Calculated properties

Formula  Space group  Case  experiment  Functional  Remark  Result
Ba$_3$ZrTi$_2$O$_9$  Pmm2, No. 25  uniaxial [001] strain of +2%  -  rigid-ion Morse (force field)  doubtful  strain energy 3.533 meV atom⁻¹; uniaxial stress (tension positive) 4.051 GPa
Ta$_4$WMoC$_6$  P3m1, No. 156  -  -  DFT-PBEsol  -  density of states N(E) averaged over approximately E$_F$ ± 0.4 eV 0.386 states/eV per atom
L12 Ni3Pd  Pm-3m  spins ferromagnetic  Ni0.75Pd0.25 (alloy, Fm-3m): saturation moment per atom 0.59 μB  DFT-PBE  -  net spin moment 0.62 Bohr magnetons per atom
InAl$_2$GaP$_3$Sb  P1, No. 1  -  -  DFT-PBEsol  -  formation enthalpy -0.31 eV/atom
W3SnS4Te4  P3m1  -  -  PBE+D3(BJ)  -  formation enthalpy -0.34 eV/atom
Ba$_2$TaRuO$_6$  P4/mmm, No. 123  -  -  DFT (LDA)  -  density of states N(E) averaged over approximately E$_F$ ± 0.2 eV 0.402 states/eV per atom; electron spin polarization in an energy window around E$_F$ -8.58 %; maximum atom-resolved spin moment 0.325 μ_B
RhAl3  R-3m  -  -  LAK  -  density of states N(E) averaged over approximately E$_F$ ± 0.2 eV 0.431 states/eV per atom; average v$_F$ 6.261 10⁵ m/s
Cu$_2$InGaO$_4$  P-3m1, No. 164  -  -  AM05  -  elastic tensor component C$_{33}$ 405.7 GPa; elastic tensor component C$_{44}$ 23.22 GPa; VRH Poisson's ratio 0.360; aggregate compressional wave velocity V$_P$ 5.626 km/s; polycrystalline shear wave velocity 2.630 km/s; Debye temperature derived from elastic moduli 381.4 K
Zr2NiP2  P63/mmc  -  -  DFT-PBE  -  maximum atom-resolved spin moment 0.000 μ_B
BaPbZrHfO$_6$  Pmmm, No. 47  -  -  MACE-MPA-0 (machine-learned potential)  -  frequency of the lowest Γ-point optical mode (negative values denote imaginary frequencies) -101.5 cm⁻¹
Pt$_3$Ta$_2$Se$_8$  Pbam, No. 55  (001) biaxial strain, ε$_∥$ = -3%, ε$_⊥$ = 0  -  DFT-PBEsol  -  avg. NN distance r$_{NN}$ 2.467 Å; minimum distance from Pt to its nearest neighbors 2.407 Å; distance from Pt to its farthest first-shell neighbor 2.868 Å
TiO$_2$  P4$_2$/nmc, No. 137  -  TiO2 (P42/mnm): volume 10.38 Å³/atom (diffraction)  DFT-r2SCAN  -  volume 9.8 Å3/atom